{"compound": "C10H8N4O2", "space_group": "P-1", "method": "r2SCAN+rVV10", "cell volume per atom [A^3/atom]": 9.8, "measured": "volume 10.26 Å³/atom (293 K, diffraction)"}
{"compound": "TlMgScCl₆", "space_group": "P-31c", "method": "r2SCAN+rVV10", "cell volume per atom [A^3/atom]": 27.9}
{"compound": "Li₂UTa₃N₆", "space_group": "C2/m", "method": "r2SCAN", "cell volume per atom [A^3/atom]": 11.0}
{"compound": "ordered In₀.₂₅Ga₀.₅Al₀.₂₅", "space_group": "Pmmm", "method": "r2SCAN", "cell volume per atom [A^3/atom]": 19.7}
{"compound": "ordered Sr₀.₅Ca₀.₅", "space_group": "P4/nmm", "method": "r2SCAN", "cell volume per atom [A^3/atom]": 49.7}
{"compound": "SrLaBi2S6", "space_group": "P21/c", "method": "r2SCAN+rVV10", "cell volume per atom [A^3/atom]": 24.8}
{"compound": "NbNiZn", "space_group": "P-62m", "method": "r2SCAN", "cell volume per atom [A^3/atom]": 13.7}
{"compound": "Y₃ScSb₂", "space_group": "Ibam", "method": "r2SCAN+rVV10", "cell volume per atom [A^3/atom]": 26.8}
{"compound": "Sr4Zn3Ge", "space_group": "Pmm2", "method": "r2SCAN", "cell volume per atom [A^3/atom]": 30.9}
{"compound": "Y₃PtSe₂", "space_group": "Fddd", "method": "r2SCAN", "cell volume per atom [A^3/atom]": 24.6}
{"compound": "BaRhGe₃", "space_group": "I4mm", "method": "r2SCAN", "cell volume per atom [A^3/atom]": 21.2}
{"compound": "C₁₆H₁₂CuN₈", "space_group": "C2/c", "method": "r2SCAN+rVV10", "cell volume per atom [A^3/atom]": 10.8}
{"compound": "Ca₂CrNbO₆", "space_group": "Fm-3m", "method": "r2SCAN+U", "cell volume per atom [A^3/atom]": 11.8}
{"compound": "RbUWO6", "space_group": "Imma", "method": "r2SCAN+U", "cell volume per atom [A^3/atom]": 17.3}
{"compound": "TiAgAuZn", "space_group": "F-43m", "method": "r2SCAN", "cell volume per atom [A^3/atom]": 16.1}
{"compound": "LiMnPaO₅", "space_group": "C2/c", "method": "r2SCAN+U", "cell volume per atom [A^3/atom]": 10.6}